DFT results

Fe [I4/mmm], neutral O interstitial, 32-atom cell, from the pure elements
functional: PBE
formation energy: -0.17 eV

SnGe₃ [P3m1], neutral tin-site vacancy (site 2 of 2), 32-atom cell
functional: vdW-DF-cx
remark: doubtful
density of states within about 0.4 eV of the Fermi level: 0.233 states/eV per atom

In3SbBi2 [P3m1], Ge substituting for In (next to 1 Bi and 3 Sb), 16.7% Ge
functional: PBEsol
lattice constant a: 4.721 Å
lattice constant c: 11.23 Å
mean distance from the doped site to its 4 nearest neighbours: 2.775 Å
change in volume per atom: -1.749 %

GaInN₂ [P4̄m2], neutral interstitial hydrogen, 32-atom cell, from the pure elements
functional: MACE-MPA-0 (machine-learned potential)
formation energy: 0.57 eV

KNaSbNbO6 [F-43m]
functional: PBE
remark: doubtful: the cell and its end members may not have kept one structure
energy of mixing from K2SbNbO6 and Na2SbNbO6 in the Fm-3m structure: 2.843 meV/atom

NbYBe₂Si₂ [P3̄m1]
functional: PBE
volume: 15.0 Å³/atom

rutile-type SiO₂
functional: RPBE
calculated band gap: 4.65 eV
experimental value: optical gap 8.75 eV (single crystal, 290 K, optical absorption threshold)

TiZrO₄ [C2/m], nitrogen on the oxygen site (site 1 of 4), 1 in 24
functional: PBEsol
substitution energy: 5.25 eV